Calculated properties

EAM (force field) gives Ti2PdNi3Al2 (P3m1) (-2% uniaxial strain along [1-100]) an energy difference ΔE with respect to the unstrained lattice of 0.910 meV/atom and a uniaxial normal stress (compression negative) of -0.993 GPa.
r²SCAN predicts that MgLi2Cl4 (Cmmm) (on the lattice of Li2MgBr4) has an average electron effective mass of 0.44 m0.
r²SCAN gives FePt6Pd (Pmm2) (on the lattice of FeCo6Pd) a density of states N(E) averaged over approximately EF ± 0.2 eV of 0.883 states/eV per atom, a spin polarisation in the vicinity of the Fermi level of -11.79 % and a maximum spin magnetic moment on a single atom of 2.981 Bohr magnetons.
GGA-PBEsol gives SnSe (I4/mmm) a unit-cell parameter a of 4.204 Å, a unit cell dimension c of 12.57 Å, a mass density of 5.913 g/cc, an average nearest-neighbor distance of 2.726 Å and a min. NN distance for Sn of 2.726 Å. When SnSe (orthorhombic distorted rock salt, Pnma) is measured, the density is 6.18 g/cm³ (300 K).
r²SCAN gives cadmium dolomite (CdMgC2O6) an atomic volume of 10.3 A^3/atom. In experiments on it, the volume is 10.30 Å³/atom (diffraction).
r²SCAN+rVV10 gives Sn4CuAu2Co (P3m1) a density of states N(E) averaged over approximately EF ± 0.2 eV of 0.398 states/eV per atom.
r²SCAN predicts that hematite (Fe2O3) (at 10 GPa) (remark: doubtful: the run may have ended in a false, metastable or unconverged electronic or spin state) has an atomic volume of 8.4 A^3/atom. In experiments on Fe2O3 (R-3c) at ambient pressure, the volume is 10.06 Å³/atom (diffraction).
SOGGA predicts that GeSn3S6Te2 (P3m1) (+3.38% shear strain between [11-20] and [1-100]) (remark: doubtful: the average over energy may be far from the value at the Fermi level itself, and can even change the other way) has a density of states N(E) averaged over approximately EF ± 0.4 eV of 0.275 states/eV per atom.
BEEF-vdW predicts that CuAu2Sb4 (R-3m) has a ΔEf of 0.06 eV/atom.
DFT-LDA predicts that SnCo2Pd5 (I4/mmm) (remark: doubtful: it includes the strain energy of another functional's geometry) has a ΔEf of -0.16 eV/atom.
HSE gives Sr2Ag2MnO2Se2 (I4/mmm) a calculated electronic band gap of 0.00 eV.
MACE-MPA-0 (machine-learned potential) gives Ni5RhWTa (Amm2) an atomic volume of 12.6 A^3/atom.